Simulation summary

Calculations on AlInGaBSbAs3 [Pm, monoclinic] with HSE06 yield a theoretical band gap of 0.81 eV.
Calculations on AgGaCl3Br [P1, triclinic] ([100] axis strained uniaxially by -2%) with PBEsol (remark: without LO-TO splitting) yield a highest zone-center phonon frequency of 353 cm-1.
Calculations on RbScS2 [P63/mmc] with r2SCAN yield a lattice constant a of 3.847 Å, a lattice constant c of 15.17 Å, a density of 3.323 g/cm³ and a mean distance to the nearest neighbour of 2.784 Å.
Calculations on Sr2BiH2 [I4/mmm, tetragonal] (using the Sr2BiF2 cell parameters) with HSE06 yield a density of states within about 0.2 eV of the Fermi level of 0.132 states/eV per atom.
With PBEsol, we obtain for CuAg2Al3O6 [C2/m, monoclinic] a volume of 10.6 Å³/atom.
With r2SCAN+D3(BJ), we obtain for In3BN2P2 [P3m1] a volume of 16.9 Å³/atom.
With r2SCAN, we obtain for AgGaGeSe4 [I-4, tetragonal] a static dielectric constant of 10.2.
With PBEsol, we obtain for Sn4MgS5 [R-3m, rhombohedral] (using the Pb4MgS5 cell parameters) (remark: without LO-TO splitting) a highest zone-center phonon frequency of 253 cm-1.
Calculations on Mo2Ru3Ag2Rh [Amm2, orthorhombic] with r2SCAN yield a volume of 14.8 Å³/atom.
With r2SCAN, we obtain for GeN3Cl [P21/m, monoclinic] (using the PbN3Cl cell parameters) (remark: without LO-TO splitting) a highest zone-center phonon frequency of 2137 cm-1.
With PBEsol, we obtain for CuPS3 [P42/mnm] (+3.6% uniaxial strain along [001]) (remark: doubtful) a mean electronic relative permittivity of 7.790 and a long-wavelength refractive index (mean over directions) of 2.791.
Calculations on GaAlNP [R3m, rhombohedral] with r2SCAN+SOC yield a formation energy of -0.54 eV/atom.
With PBEsol, we obtain for Al2RuGa3 [R-3m, rhombohedral] a volume of 15.4 Å³/atom.
With r2SCAN+SOC, we obtain for MnCo2Al3 [P4/mmm, tetragonal] a net magnetic moment of 0.28 μB/atom.
Calculations on TaRhNi4 [F-43m, cubic] ((001)-plane biaxial strain: +1.5%) with PBEsol yield a volume of 12.0 Å³/atom.
With r2SCAN+D3(BJ), we obtain for CoRh3O8 [R-3m] a volume of 11.0 Å³/atom.
Calculations on CsK2ScP2O8 [P-3m1, trigonal] ([11-20] axis strained uniaxially by -1.2%) with PBEsol yield a volume of 14.5 Å³/atom. In experiments on unstrained CsK2ScP2O8 (P-3m1), the volume is 14.72 Å³/atom (293 K, diffraction).
Calculations on Cu2Co2PtNi [P4/mmm] with EAM (force field) (remark: without LO-TO splitting) yield a highest zone-center phonon frequency of 287 cm-1.
Calculations on Mg3ZnO4 [Pmm2] with HSE06 yield a theoretical band gap of 3.58 eV.
Calculations on Nb3Zn2In [P4/mmm, tetragonal] with HSE06 yield an elastic constant C33 of 210.8 GPa, an elastic constant C44 of 112.4 GPa, a Poisson's ratio (Hill average) of 0.306, a longitudinal speed of sound in a polycrystal of 5.286 km/s, a transverse speed of sound in a polycrystal of 2.797 km/s and an elastic Debye temperature of 361.6 K.
With PBEsol, we obtain for Cr3PdN [Pm-3m, cubic] a volume of 10.9 Å³/atom.
With Tersoff (force field), we obtain for Si7C [Amm2] (remark: without LO-TO splitting) a highest zone-center phonon frequency of 791 cm-1.
Calculations on 4Hb-TaS2 ((11-20)-plane biaxial strain: -2.25%) with rVV10 yield a density of states within about 0.4 eV of the Fermi level of 0.533 states/eV per atom, an energy relative to the unstrained cell of 7.856 meV/atom and a mean in-plane stress, positive in tension of -2.966 GPa.
Calculations on LiHfIrSn [F-43m, cubic] with PBEsol yield a theoretical smallest direct gap of 2.224 eV.
Calculations on Ba2Cu2CoO2Se2 [I4/mmm, tetragonal] with rVV10 yield a net magnetic moment of 0.23 μB/atom.
With HSE06, we obtain for CdBe3STe3 [R3m, rhombohedral] a theoretical band gap of 2.43 eV.
With r2SCAN+SOC, we obtain for VIr [Cmcm, orthorhombic] a volume of 13.7 Å³/atom. When VIr (P4/mmm) is measured, the volume is 14.00 Å³/atom (diffraction).
With HSE06, we obtain for Ag2In [Cmcm, orthorhombic] ((001)-plane biaxial strain: +1.5%) a density of states within about 0.2 eV of the Fermi level of 0.243 states/eV per atom and a mean in-plane stress, positive in tension of 1.521 GPa.
With MACE-MPA-0 (machine-learned potential), we obtain for In2O3 [R3m] a volume of 14.0 Å³/atom. Experimentally, In2O3 (R-3c) has a volume of 12.61 Å³/atom (diffraction).
Calculations on MgZn2Sn2Se5 [R3m] with HSE06 yield a volume of 22.5 Å³/atom.
With r2SCAN, we obtain for ZrTa2C [C2/m] a volume of 16.3 Å³/atom.
With PBEsol+D3(BJ), we obtain for kesterite-type MgCu2SnSe4 a volume of 22.9 Å³/atom.